DFT results

Formula  Symmetry  Case  Functional  Remark  Computed E_gap [eV]  measured
Cs2HfCl6  Fm-3m  -  HSE06@PBE  -  5.77  optical gap 5.6 eV (powder, photoluminescence excitation maximum of the intrinsic 375 nm emission)
Sc3In  Pm-3m  (111) surface, 5.2 Å film  LDA  -  0.00  -
Al₂PAs(112̄0)  R3m, No. 160  7.9 Å thin film  HSE06@PBE  -  2.00  -
KO₃Br  R3m, No. 160  -  HSE06@PBE  -  5.15  -
Al₃GaAs₂Sb₂  Pmm2, No. 25  -  HSEsol  -  1.18  -
BaCaHfTiO₆  I4̄, No. 82  -  r²SCAN  -  3.27  -
Zn₃CdO₄  Pm3̄m, No. 221  -  r²SCAN  doubtful: so small a gap may close between the k-points  0.10  Zn3CdO4 (alloy, P63mc): band gap 2.46 eV (film, near-band-edge luminescence)
Ba3Al2Si2  Immm  -  vdW-DF-cx  -  0.00  -
SrRh₂Ge₂(101)  I4/mmm, No. 139  11.8 Å thin film  GGA-PBE  -  0.00  -
B2 cobalt aluminide(110)  Pm3̄m, No. 221  12.1 Å thin film  LDA  -  0.00  bulk CoAl (Pm-3m): band gap 0 eV (metallic, no gap)
SiSn  P3m1  (11-20) surface, 6.4 Å film, hydrogen-capped  HSE06@PBE  -  2.04  -
B20 ruthenium monosilicide(001)  -  7.0 Å thin film  GGA-PBE  -  0.00  bulk RuSi (P213): band gap 0.31 eV (activated resistivity)
potassium fluoride(001)  Fm3̄m, No. 225  13.5 Å thin film  GGA-PBE  -  5.16  bulk KF (rocksalt, Fm-3m): band gap 10.7 eV
CsCNS  Pnma  (100) surface, 4.0 Å film  PBE0@PBE  -  5.97  -
Al3GaN3As  Amm2  -  HSE06  -  0.00  -
Sn₂SSe  Pmc2₁, No. 26  -  LDA  -  0.55  -
In2PAs  Cm  -  B3LYP  -  1.05  -
MgCdO₂  P4/mmm, No. 123  -  HSE06  -  1.88  -
silicon disulfide  P4₂/nmc, No. 137  sheet, 1L  HSE06@PBE  -  2.79  -
TiPdSi₂(010)  Pmn2₁, No. 31  17.2 Å thin film  PBE+rVV10L  -  0.00  -
Cd₃SSeTe(010)  Imm2, No. 44  4.4 Å thin film  HSE06@PBE  -  2.35  -
GaAlN₂(112̄0)  P3m1, No. 156  6.3 Å thin film  HSE06@PBE  -  3.53  -
Mg₂SO(110)  P4/mmm, No. 123  19.4 Å thin film  PBE0@PBE  -  5.10  -
cubic antiperovskite Mn₃AgN  -  -  PBE+rVV10L  -  0.00  -
Sn2PbS2Se  Cmcm  -  GGA-PBEsol  -  0.00  -
W₅Mo(010)  Cmmm, No. 65  9.0 Å thin film  GGA-PBEsol  -  0.00  -
cubic rubidium borohydride(001)  F4̄3m, No. 216  10.4 Å thin film  r²SCAN  -  6.36  -
TlTaS₃  Pnma, No. 62  -  HSE06@PBE  -  1.25  optical gap 0.78 eV (at an unstated temperature)
Ag₆LiInS₄  I222, No. 23  -  PBE+D3(BJ)  -  1.12  -
InGaS₃(101̄0)  R32, No. 155  7.4 Å thin film  HSE06@PBE  -  2.22  bulk InGaS3 (P61): band gap 2.73 eV (imaging spectroscopic ellipsometry)
zinc-blende ZnS  -  -  r²SCAN+D4  -  2.72  band gap 3.6 eV (sphalerite, at Γ)
CdZnSeTe  R3m, No. 160  -  HSE06@PBE  -  1.35  -